Calculations on rhombohedral RuPtCoNi<sub>2</sub>Al<sub>3</sub> (R3m, no. 160) ((1+1) SL) with MS0 yield a magnetic moment of 0.36 μB per atom.
Calculations on SrEu2Bi2 (P-3m1) with r²SCAN yield a magnetic moment of 2.80 μB per atom.
As measured, Ni0.75Au0.25 (alloy, Fm-3m) has a saturation moment per atom of 0.32 μB (quenched solid solution, from saturation magnetisation extrapolated to 0 K). With TM, we obtain for monoclinic Ni<sub>3</sub>Au (C2/m, no. 12) a magnetic moment of 0.45 μB per atom.
With LDA+U, we obtain for a sheet of NpO2F2 (two layers, parallel, O over O) a magnetic moment of 0.20 μB per atom.
With r²SCAN, we obtain for tetragonal Co<sub>3</sub>Pt (P4/mmm, no. 123) a magnetic moment of 1.54 μB per atom.
With r²SCAN+rVV10, we obtain for L12 TiCo<sub>3</sub> (remark: doubtful) a magnetic moment of 0.69 μB per atom.
With r²SCAN, we obtain for hexagonal GdAlGa (P6/mmm, no. 191) ((1+1) SL) a magnetic moment of 2.41 μB per atom.
With WC, we obtain for tetragonal CaUSi<sub>4</sub> (I-4m2, no. 119) ((1+1) SL) a magnetic moment of 0.34 μB per atom.
Calculations on monoclinic IrCo<sub>4</sub>Ni (C2, no. 5) with LDA yield a magnetic moment of 1.04 μB per atom.
With optB86b-vdW, we obtain for hexagonal FeNiGe<sub>2</sub> (P6/mmm, no. 191) ((1+1) SL) a magnetic moment of 0.31 μB per atom.
Calculations on trigonal GdInO<sub>3</sub> (P-3m1, no. 164) ((2+2) SL) with PBEsol+SOC yield a magnetic moment of 1.39 μB per atom.
Calculations on orthorhombic Mn<sub>2</sub>CoNiSi<sub>2</sub> (Pmc2<sub>1</sub>, no. 26) ((1+1) SL) with r²SCAN yield a magnetic moment of 1.15 μB per atom.
Calculations on trigonal TiVMo<sub>2</sub>Se<sub>4</sub>Te<sub>4</sub> (P3m1, no. 156) ((1+1) SL) with r²SCAN+rVV10 yield a magnetic moment of 0.09 μB per atom.
With r²SCAN, we obtain for tetragonal Fe<sub>2</sub>RbSe<sub>2</sub> (I4/mmm, no. 139) a magnetic moment of 1.32 μB per atom.
Calculations on Pt2NiGa (I4/mmm) with GGA-PBEsol yield a magnetic moment of 0.10 μB per atom.
Calculations on wolframite-type MnMoO<sub>4</sub> with LDA yield a magnetic moment of 0.83 μB per atom.
With rSCAN, we obtain for tetragonal Fe<sub>2</sub>PtPdSiGe (P4mm, no. 99) ((2+2) SL) a magnetic moment of 0.65 μB per atom.
Calculations on MnPd2Pt2Ni3 (I4mm) (1 + 1 superlattice) with GGA-PBEsol yield a magnetic moment of 0.83 μB per atom.
Calculations on orthorhombic Gd<sub>2</sub>VAsO<sub>8</sub> (Pmma, no. 51) ((2+2) SL) with PBEsol+U yield a magnetic moment of 1.17 μB per atom.
Calculations on paramontroseite VO<sub>2</sub> with HSE yield a magnetic moment of 0.33 μB per atom.
Calculations on tetragonal TaNbRu<sub>2</sub>Co<sub>2</sub>Al<sub>2</sub> (P-4m2, no. 115) ((1+1) SL) with LDA+SOC yield a magnetic moment of 0.18 μB per atom.
Experiment gives MnRhCoGa (alloy, Fm-3m) a saturation moment per atom of 0.8475 μB (5 K, SQUID magnetometry). Calculations on cubic MnRhCoGa (F-43m, no. 216) with LDA yield a magnetic moment of 1.02 μB per atom.
With GGA-PBEsol, we obtain for tetragonal PtCo<sub>4</sub> (I4/m, no. 87) a magnetic moment of 1.39 μB per atom.
Experimentally, CaIrO3 (Cmcm) has a saturation moment per atom of 0.008 μB (polycrystal, 5 K, SQUID magnetometry). Calculations on post-perovskite CaIrO<sub>3</sub> with GGA-PBEsol yield a magnetic moment of 0.08 μB per atom.
Calculations on tetragonal Pd<sub>2</sub>Pt<sub>2</sub>NiCu<sub>3</sub> (P4/mmm, no. 123) ((2+2) SL) with GGA-PBEsol yield a magnetic moment of 0.19 μB per atom.
With vdW-DF2, we obtain for FeCo2Ir2ZnGa2 (P4mm) (1 + 1 superlattice) a magnetic moment of 0.58 μB per atom.
Calculations on orthorhombic KRbTiCl<sub>5</sub> (Pmmm, no. 47) ((1+1) SL) with HSE yield a magnetic moment of 0.12 μB per atom.
With GGA-PBEsol, we obtain for Nb2Fe3Pt3 (Pmmm) a magnetic moment of 0.44 μB per atom.
Calculations on orthorhombic Y<sub>2</sub>Co<sub>4</sub>SiGe (Amm2, no. 38) ((1+1) SL) with r²SCAN yield a magnetic moment of 0.22 μB per atom.
With GGA-PBEsol, we obtain for orthorhombic MoIr<sub>2</sub>Co (Ama2, no. 40) a magnetic moment of 0.00 μB per atom.
With r²SCAN, we obtain for orthorhombic GdCu<sub>2</sub> (Imma, no. 74) a magnetic moment of 2.49 μB per atom.
With r²SCAN+D3(BJ), we obtain for trigonal HfTiBr<sub>3</sub>Cl<sub>3</sub> (P-31m, no. 162) ((2+2) SL) (remark: doubtful: the k-mesh, or the interpolation on it, may be too coarse) a magnetic moment of 0.12 μB per atom.